Compound & Symmetry & Functional & Remark & Volume per atom [Å³/atom] & experimental value \\
\hline
HfGe2SiO8 & Pm, no. 6 & r2SCAN meta-GGA & - & 10 & - \\
CuPt-ordered InAlP2 & R3m & DFT (PBE) & - & 24 & - \\
HgTe & F-43m & DFT-LDA & - & 33 & volume = 33.70 Å³/atom (diffraction) \\
ordered Ta0.5Nb0.5B2 & Immm, no. 71 & DFT (PBE) & - & 9 & - \\
RbAlF4 (rubidium tetrafluoroaluminate) & P4/mbm, no. 127 & PET-MAD-S 1.6 (machine-learned potential) & - & 14 & volume = 13.74 Å³/atom (diffraction) \\
FePCl & Pmn21 & DFT (PBE) & - & 15 & - \\
ordered Sn0.625Si0.375 & P-43m, no. 215 & DFT (PBEsol) & - & 30 & - \\
Sr2HfTiO6 & Fm-3m & DFT (PBE) & - & 13 & - \\
simple cubic bismuth & - & PET-OMat-S (machine-learned potential) & - & 35 & Bi (R-3m): volume = 35.38 Å³/atom (diffraction) \\
Fe2CoNi & Pmmm, no. 47 & MEAM (force field) & doubtful: it relaxed to a cell whose proportions differ from the given one's by over 8% & 11 & - \\
Hf2ZrAl & Pmm2 & SevenNet-0 (machine-learned potential) & - & 21 & - \\
delta-tungsten mononitride & - & DFT (PBE) & - & 10 & volume = 10.23 Å³/atom (diffraction) \\
CaZn2AsSb & P3m1, no. 156 & DFT (PBEsol) & - & 23 & - \\
ordered Ge0.5Si0.5C & P-6m2, no. 187 & rVV10 & - & 16 & - \\
SnSSe & Cm, no. 8 & PBE+D3(BJ) & - & 24 & - \\
PtTe & R-3m, no. 166 & PBE+D3(BJ) & - & 22 & volume = 22.65 Å³/atom (diffraction) \\
BaNaCuO2 & C2/c, no. 15 & MACE-MPA-0 (machine-learned potential) & - & 18 & - \\
Y2AlInN4 & Pmm2, no. 25 & WC & - & 12 & - \\
γ-titanium aluminide & P4/mmm, no. 123 & PET-MAD-S 1.6 (machine-learned potential) & - & 16 & - \\
YSc2Al2N5 & C2/m, no. 12 & DFT (PBEsol) & - & 11 & - \\
ordered CoGa0.5Al0.5 & P4/mmm, no. 123 & SevenNet-l3i5 (machine-learned potential) & - & 12 & - \\
Si2CGe & Pmn2_1, no. 31 & PET-MAD-S 1.6 (machine-learned potential) & - & 15 & - \\
ordered Ga0.5In1.5O3 & R3, no. 146 & MACE-MPA-0 (machine-learned potential) & - & 12 & - \\
CsPbI2Br perovskite & P4/mmm, no. 123 & SCAN & - & 47 & CsPbI2Br (P21/m): volume = 48.16 Å³/atom (295 K, diffraction) \\
In2AlGaSb4 & I-42m, no. 121 & DFT-LDA & - & 31 & - \\
Heusler ZrCu2Al & Fm-3m, no. 225 & EAM (force field) & - & 15 & - \\
ordered AlP0.6As0.4 & Imm2, no. 44 & DFT (PBEsol) & - & 21 & - \\
Li2MgZrO4 & I-4m2 & MACE-MPA-0 (machine-learned potential) & - & 10 & - \\
cubic cadmium sulfide & F-43m, no. 216 & DFT (PBEsol) & - & 25 & volume = 24.81 Å³/atom (diffraction) \\
ordered Sn0.125Si0.375Ge0.5 & Amm2, no. 38 & DFT-LDA & - & 23 & - \\
IrPtSi2 & P21/m & SevenNet-l3i5 (machine-learned potential) & - & 15 & - \\
ordered ZnS0.2Se0.8 & R3m, no. 160 & DFT (PBE) & - & 23 & - \\